vdW-DF2 predicts that Ba4Ru3O10 (space group Cmce) has a polycrystalline shear modulus G of 38.8 GPa, a tensile modulus (isotropic) of 102 GPa, an isotropic Poisson's ratio of 0.315, an elastic stiffness constant C11 of 154 GPa, an elastic stiffness constant C12 of 65.7 GPa and an elastic stiffness constant C13 of 56.4 GPa.

HSEsol predicts that O3 Sc1 Sm1 (space group Pnma) has a polycrystalline shear modulus G of 94.1 GPa, a tensile modulus (isotropic) of 242 GPa, an isotropic Poisson's ratio of 0.285, an elastic stiffness constant C11 of 332 GPa, an elastic stiffness constant C12 of 129 GPa and an elastic stiffness constant C13 of 141 GPa.

r²SCAN0 predicts that O'3-NaNiO2 (space group C2/m) has a polycrystalline shear modulus G of 91.8 GPa, a tensile modulus (isotropic) of 225 GPa, an isotropic Poisson's ratio of 0.226, an elastic stiffness constant C11 of 233 GPa, an elastic stiffness constant C12 of 75.7 GPa and an elastic stiffness constant C13 of 59.6 GPa.

AM05 predicts that C11b WSi2 has a polycrystalline shear modulus G of 205 GPa, a tensile modulus (isotropic) of 479 GPa, an isotropic Poisson's ratio of 0.167, an elastic stiffness constant C11 of 451 GPa, an elastic stiffness constant C12 of 134 GPa and an elastic stiffness constant C13 of 104 GPa. As measured, WSi2 (I4/mmm) has a shear modulus of 204 GPa, a Young's modulus of 438 GPa (tetragonal), a Poisson's ratio of 0.15 (single crystal, ultrasonic pulse echo at room temperature), a C11 of 442.8 GPa, a C12 of 121.7 GPa and a C13 of 81 GPa.